When SiO2 (silica) in Pm-3m is calculated with r2SCAN meta-GGA, the volume per atom is 23.5 A^3/atom. In the lab, SiO2 (P3221) shows a volume of 12.58 Å³/atom (298 K, diffraction). When C8H13NO2 in P2_1 is calculated with r2SCAN+rVV10, the rigidity modulus is 5.6 GPa, the Young's modulus (Y) is 14.3 GPa, the transverse contraction ratio is 0.29, the crystallographic density D_x is 1.30 g/cm^3, the bulk modulus (K) is 10.8 GPa and the universal anisotropy index A^U is 2.3. We ran r2SCAN meta-GGA on Pd2IrCa8 in C2/m and found that its calculated band gap with SOC is 0.00 eV. When Eu2CuO4 in I4/mmm is calculated with r2SCAN shifted to the HSE06 gap, the ordinary refractive index at 589 nm is 2.60 and the n_c(589 nm) is 2.14. When Np2H2I3Cl in P3m1 is calculated with r2SCAN+rVV10, the energy separation between the spin-up and spin-down valence band maxima is 1.61 eV and the opposite-spin conduction band edge above the CBM is 0.66 eV. We ran r2SCAN meta-GGA on Cu2MgSnSe4 in I-4 and found that its ∂E_g/∂p is 41.8 meV/GPa, its calculated band gap volume deformation potential is -2.48 eV, its calculated volume deformation potential of the minimum direct band gap is -2.48 eV and its bulk modulus (K) is 59.3 GPa. When In2Mn3F8 in C2/m is calculated with r2SCAN+U+rVV10 shifted to the HSE06 gap, the n(0) is 1.71, the electronic contribution to the dielectric constant is 2.91, the real part of the complex refractive index at 589 nm is 1.77, the birefringence in the long-wavelength limit is 0.094, the 589 nm birefringence is 0.127 and the reciprocal dispersive power is 15. We ran r2SCAN meta-GGA on Pt2Pd3Rh2 in P-1 and found that its formation enthalpy is 0.01 eV/atom. When WGdN3 in P2_1/m is calculated with r2SCAN meta-GGA, the occupation n_5d per Gd atom is 1.3, the Gd 5d-band center vs. VBM (occupied states) is -2.64 eV, the occupation n_4f per Gd atom is 7.1, the Gd 4f-band center vs. VBM (occupied states) is -3.28 eV, the occupation n_5d per W atom is 3.4 and the W 5d-band center vs. VBM (occupied states) is -3.82 eV. We ran r2SCAN meta-GGA on PuNiSrS3 in Cmcm and found that its occupation n_3d per Ni atom is 8.8, its band center ε_3d − E_F of occupied Ni states is -1.74 eV, its occupation n_6d per Pu atom is 2.4, its occupation n_5f per Pu atom is 5.3, its band center ε_5f − E_F of occupied Pu states is -1.42 eV and its occupation n_3p per S atom is 4.8. When CuSe (copper(II) selenide) in F-43m is calculated with r2SCAN meta-GGA, the ⟨ε_2^inter⟩ (800–2500 nm) is 10. When Ti2TaNi2Al5 in P4/mbm is calculated with r2SCAN meta-GGA, the real permittivity ε′ at 633 nm is -1.9 and the absorptive part ε_2 of the complex permittivity for 633 nm light is 21. When La3Pd5 in P-62m is calculated with r2SCAN meta-GGA, the unscreened Drude plasma energy is 2.56 eV, the minimum principal-axis bare plasma energy ħω_p,min is 2.50 eV, the lowest-energy plasmon is 10.40 eV, the α_s (opaque sample) is 49 %, the light transmittance τ_v of a 10 nm layer is 29 % and the hyperbolic bandwidth is 0.00 eV. We ran r2SCAN meta-GGA on SrPtAuSn2 in P4/nmm and found that its Sr-site V_zz is 1.47 ×10²¹ V/m², its electric field gradient asymmetry η at the strontium nucleus is 0.00, its Sr quadrupolar coupling magnitude is 10.8 MHz and its frequency of the uppermost Sr NQR line is 1.81 MHz. When WRh2Pt in Ama2 is calculated with r2SCAN meta-GGA, the density of states at the Fermi level is 0.66 per eV per atom. We ran r2SCAN meta-GGA on AuV4C2As in P-6m2 and found that its Fermi-level density of states g(E_F) in the presence of SOC is 0.69 per eV per atom.